First-principles data

FeIrP in Amm2 / PBE / volume: 12.8 Å³/atom
GeSi5 in Pmma / PET-MAD-S 1.6 (machine-learned potential) / volume: 20.6 Å³/atom
GeO₂ in C222₁ / PBEsol / volume: 16.3 Å³/atom; vs measured: GeO2 (P42/mnm): volume = 9.26 Å³/atom (diffraction)
SiGe in P3̄m1, -3% axial strain in the [0001] direction / Tersoff (force field) / volume: 20.9 Å³/atom
SrInPb in Pnma / PBEsol / volume: 30.9 Å³/atom
WP in P6₃mc / PET-OMat-S (machine-learned potential) / volume: 16.2 Å³/atom; vs measured: WP (Pnma): volume = 14.39 Å³/atom (diffraction)
CdZnO₂ in P4/mmm, under 1 GPa pressure / r2SCAN+rVV10 / volume: 11.9 Å³/atom
SrAl₂SnO₆ in I4̄2m, under 4 GPa pressure / rigid-ion Morse (force field) / volume: 10.2 Å³/atom
Si₅C₃ in R3m / PBE+D3(BJ) / volume: 11.3 Å³/atom
hcp Cd in P63/mmc / PBE+D3(BJ) / volume: 21.1 Å³/atom; vs measured: volume = 21.59 Å³/atom (diffraction)
1T-SnSe2 in P-3m1 / LDA / volume: 24.4 Å³/atom; vs measured: volume = 25.64 Å³/atom (diffraction)
Mg₂CdZnO₄ in P4/mmm, (100) in-plane biaxial strain of -1% / PBE / volume: 10.9 Å³/atom
zinc-blende GaP in F-43m / PET-OMat-S+D3(BJ) (machine-learned potential) / volume: 20.2 Å³/atom; vs measured: volume = 20.24 Å³/atom (diffraction)
AlInGa4P4As2 in Cm, -2% biaxial strain in the (100) plane / GFN1-xTB (tight binding) / volume: 22.3 Å³/atom
TiSnS₄ in P3̄m1, (0001) in-plane biaxial strain of +2.4% / optB86b-vdW / volume: 21.7 Å³/atom
W3MoO12 in Pmm2 / PBE / volume: 14.4 Å³/atom
KBiZr₂O₆ in Pmm2, under 10 GPa pressure / MACE-MPA-0 (machine-learned potential) / volume: 14.1 Å³/atom
ScTaMo₂ in P2/m, (001) in-plane biaxial strain of +2% / PET-OMAD-S (machine-learned potential) / volume: 17.1 Å³/atom
TlCaLaMoO₆ in F4̄3m / PET-OMat-S (machine-learned potential) / volume: 14.5 Å³/atom
PbTiO4 in Cmmm / LDA / volume: 11.9 Å³/atom
CuAu-ordered AlGaAs2 in P-4m2, -1% uniaxial strain along [100] / PET-OMAD-S+D3(BJ) (machine-learned potential) / volume: 22.0 Å³/atom
EuRh₂Ga in P6₃/mmc / PBE+U / volume: 18.5 Å³/atom
hcp La in P6₃/mmc, initially HCP / r2SCAN / volume: 38.0 Å³/atom; vs measured: La (Fm-3m): volume = 37.13 Å³/atom (diffraction)
ZrTaSiGe in Pmmm / PBE / volume: 17.6 Å³/atom